Computed values

Within r2SCAN, V2MoAl (P42/mmc) is found to have a lattice constant a of 4.809 Å, a length of lattice vector c of 4.920 Å, a crystallographic density Dx of 6.563 g/cm^3 and a mean nearest-neighbour distance of 2.483 Å.
Within PBEsol, Y₃AlO₆ (R3) (at 12 GPa) is found to have a lattice constant a of 5.452 Å, a length of lattice vector c of 13.48 Å, a crystallographic density Dx of 5.593 g/cm^3, a mean nearest-neighbour distance of 1.979 Å, a distance from aluminum to the closest atom in its first coordination shell of 1.886 Å and a maximum distance from Al to its first-shell neighbors of 1.919 Å.
Ti₂NbB₄ (Immm) was studied in r2SCAN, where its lattice constant a equals 3.062 Å, its unit cell dimension b equals 3.287 Å, its length of lattice vector c equals 13.83 Å, its crystallographic density Dx equals 5.532 g/cm^3 and its mean nearest-neighbour distance equals 2.039 Å.
Within r2SCAN, Sc5NiAg4 (P4/mmm) is found to have a lattice constant a of 3.304 Å, a length of lattice vector c of 17.41 Å, a crystallographic density Dx of 6.246 g/cm^3 and a mean nearest-neighbour distance of 2.894 Å.
Within HSE06, Zn₃In₂Se₆ (R3) (+1.5% strain applied along the [112̄0] axis) is found to have a lattice constant a of 7.035 Å, a length of lattice vector c of 19.98 Å, a crystallographic density Dx of 5.181 g/cm^3, a mean nearest-neighbour distance of 2.486 Å, a distance from selenium to the closest atom in its first coordination shell of 2.409 Å and a maximum distance from Se to its first-shell neighbors of 2.639 Å.
Within r2SCAN, Hf₂RuAl₃ (P6₃/mmc) is found to have a lattice constant a of 5.233 Å, a length of lattice vector c of 8.444 Å, a crystallographic density Dx of 8.940 g/cm^3 and a mean nearest-neighbour distance of 2.729 Å.
InGa5P3As3 (Pmm2) was studied in r2SCAN, where its lattice constant a equals 3.978 Å, its unit cell dimension b equals 11.95 Å, its length of lattice vector c equals 5.641 Å, its crystallographic density Dx equals 4.839 g/cm^3 and its mean nearest-neighbour distance equals 2.403 Å.
Within r2SCAN+rVV10, AgNCO (Cmcm) is found to have a lattice constant a of 3.563 Å, a unit cell dimension b of 10.99 Å, a length of lattice vector c of 5.843 Å, a crystallographic density Dx of 4.352 g/cm^3 and a mean nearest-neighbour distance of 1.435 Å. As measured, AgNCO (Cmcm) has a = 3.88, b = 10.752, c = 5.804 Å (crystal structure redetermination, on the paper's own axes) and a density of 4.107 g/cm³ (orthorhombic, single crystal, X-ray density, X-ray diffraction).
Within r2SCAN, SrNiCoSn2 (P4/nmm) (-1% biaxial strain in the (001) plane) is found to have a lattice constant a of 4.482 Å, a length of lattice vector c of 10.20 Å, a crystallographic density Dx of 7.175 g/cm^3, a mean nearest-neighbour distance of 2.720 Å, a distance from nickel to the closest atom in its first coordination shell of 2.558 Å and a maximum distance from Ni to its first-shell neighbors of 2.558 Å.
Within r2SCAN, IrF4 (Fdd2) (at 5 GPa) is found to have a lattice constant a of 9.073 Å, a unit cell dimension b of 9.667 Å, a length of lattice vector c of 5.310 Å, a crystallographic density Dx of 7.651 g/cm^3, a mean nearest-neighbour distance of 1.921 Å and a distance from iridium to the closest atom in its first coordination shell of 1.874 Å. Experimentally, IrF4 (Fdd2) has a = 9.25 Å (296 K, X-ray powder diffraction, on the paper's own axes).
Within r2SCAN, Ti₂NbCu₆ (P6/mmm) (at 4.5 GPa) is found to have a lattice constant a of 7.278 Å, a length of lattice vector c of 2.520 Å, a crystallographic density Dx of 8.186 g/cm^3, a mean nearest-neighbour distance of 2.438 Å and a ⟨dNN⟩ (Nb site, 14-fold coordination) of 2.714 Å.
Ti5Al2C3 (R-3m) was studied in r2SCAN, where its lattice constant a equals 3.064 Å, its length of lattice vector c equals 48.52 Å, its crystallographic density Dx equals 4.160 g/cm^3, its mean nearest-neighbour distance equals 2.256 Å, its distance from carbon to the closest atom in its first coordination shell equals 2.070 Å and its maximum distance from C to its first-shell neighbors equals 2.192 Å. In the lab, it shows a = 3.064, c = 48.23 Å (powder, X-ray diffraction).
Within r2SCAN+rVV10, TlNbOBr4 (C2) (-0.8% biaxial strain in the (010) plane) is found to have a lattice constant a of 12.96 Å, a unit cell dimension b of 3.981 Å, a length of lattice vector c of 7.604 Å, a crystallographic density Dx of 5.619 g/cm^3, a mean nearest-neighbour distance of 2.437 Å and a distance from bromine to the closest atom in its first coordination shell of 2.548 Å. Experiment gives TlNbOBr4 (C2) a = 13.049, b = 4.027, c = 7.706 Å (crystal structure determination, on the paper's own axes).
HgScAu (P6̄2m) was studied in r2SCAN, where its lattice constant a equals 7.766 Å, its length of lattice vector c equals 3.460 Å, its crystallographic density Dx equals 12.20 g/cm^3, its mean nearest-neighbour distance equals 2.851 Å and its minimum Au–neighbor distance d_min equals 2.798 Å.
Ag2GeSTe2 (Cmc21) (-1.6% uniaxial strain along [100]) was studied in r2SCAN, where its lattice constant a equals 12.98 Å, its unit cell dimension b equals 7.448 Å, its length of lattice vector c equals 6.894 Å, its crystallographic density Dx equals 5.736 g/cm^3, its mean nearest-neighbour distance equals 2.469 Å and its distance from silver to the closest atom in its first coordination shell equals 2.545 Å.
Within PBEsol, Ru₂Ir₉Co (P4/mmm) (-2.4% (001) biaxial strain) is found to have a lattice constant a of 3.704 Å, a length of lattice vector c of 11.60 Å, a crystallographic density Dx of 20.77 g/cm^3, a mean nearest-neighbour distance of 2.619 Å, a distance from cobalt to the closest atom in its first coordination shell of 2.619 Å and a maximum distance from Co to its first-shell neighbors of 2.659 Å.